First-principles data

Calculations on triclinic VAg2AsO6 (P-1) with mBJ yield a calculated bandgap of 1.5 eV.
Calculations on rhombohedral Mg3InGe8 (magnesium indium germanide) (R-3m) with PBEsol yield a K_0 of 54 GPa.
With r2SCAN+rVV10, we obtain for Cu2InAlO4 (C2/m) a calculated bandgap of 1.3 eV.
Calculations on cubic Ca3MgO (calcium magnesium oxide) (Pm-3m) with PBEsol yield a lowest optical phonon frequency at Γ (imaginary shown as negative) of 154.7 1/cm, an electron-phonon mass enhancement parameter λ of 0.218 and an electron mean free path at 300 K of 8.632 nm.
With MACE-MPA-0 (machine-learned potential), we obtain for orthorhombic ordered Ba0.5Sr0.5AgGa3 (Amm2) a Hill shear modulus of 21.76 GPa, an isotropic Young's modulus in the Voigt–Reuss–Hill (VRH) scheme of 56.09 GPa, an ω_max(Γ) of the simulation cell of 171.6 1/cm, an E_mix (ref. BaAgGa3 and SrAgGa3, both I4mm) of 1.993 meV/atom, a Hill-averaged Poisson ratio of 0.289 and a polycrystalline longitudinal elastic wave velocity v_l of 3.430 km/s.
With PBEsol, we obtain for triclinic CsSiSe3 (P-1) (remark: doubtful: two programs disagree under PBEsol) an electron effective mass m* of 0.79 m_e.
With LDA, we obtain for tetragonal Sr2OPo (P4/nmm) a volume per atom of 26 Å³/atom.
Calculations on In3AlP3Sb (Pmm2) (on the lattice of In3AlAs3Sb) with PBEsol (remark: doubtful: the gap is so narrow that the bands may be crossed or inverted) yield a calculated minimum direct band gap of 0.077 eV.
Calculations on tetragonal ordered Cd0.5Zn0.5Ga3 (P4/mmm) with vdW-DF3-opt1 yield a density of states N(E) averaged over approximately E_F ± 0.2 eV of 0.366 states/eV per atom.
With GW (G0W0@HSE06), we obtain for RbLiCd3O4 (Cm) (+1% uniaxial strain along [010]) a calculated bandgap of 2.3 eV.
With PBEsol, we obtain for rhombohedral barium hafnium sulfide (R-3c) an electron effective mass m* of 0.30 m_e.
Calculations on ZnIn2Se4 (I-4) with LDA yield a volume per atom of 26 Å³/atom. Experiment gives it a volume of 26.60 Å³/atom (diffraction).